Ru4C2SSe (P-6m2) | r²SCAN+SOC | ΔE_f: 0.3 eV per atom
In2SbS (P4/mmm) | TM | volume: 25 Å3/atom
K3AuSeS (R3c) | LDA | volume: 31 Å3/atom
YIr (P63/mmc) | HSE06 (remark: doubtful: it relaxed to a cell whose proportions differ from the given one's by over 8%) | volume: 22 Å3/atom; vs observed: YIr (Pm-3m): volume = 19.65 Å³/atom (diffraction)